First-principles data

HfZrS4 (R-3m)
functional: DFT (PBE)
average volume per atom: 19.4 Å³ per atom

rock-salt ScN (Fm-3m), +2% biaxial strain in the (001) plane
functional: AM05
average volume per atom: 11.5 Å³ per atom
expt.: unstrained ScN (Fm-3m): volume = 11.39 Å³/atom (diffraction)

Hf3ZrC2N2 (P4mm)
functional: MACE-MPA-0 (machine-learned potential)
average volume per atom: 12.2 Å³ per atom

defect chalcopyrite CdGa2Se4 (I-4)
functional: DFT (PBEsol)
average volume per atom: 25.4 Å³ per atom
expt.: volume = 25.28 Å³/atom (diffraction)

ZnTa2O6 (C2/m), at 10 GPa
functional: CHGNet 0.3.0+D3(BJ) (machine-learned potential)
average volume per atom: 11.4 Å³ per atom
expt.: ZnTa2O6 (Pbcn) at ambient pressure: volume = 11.32 Å³/atom (diffraction)

Ag2InSn (P-6m2), +1.5% uniaxial deformation along [0001]
functional: DFT (PBE)
average volume per atom: 22.3 Å³ per atom

Zn4CuGaO6 (P2/m)
functional: DFT-LDA
average volume per atom: 9.4 Å³ per atom

MgZrN2 (Ima2)
functional: PET-MAD-S 1.6 (machine-learned potential)
average volume per atom: 17.5 Å³ per atom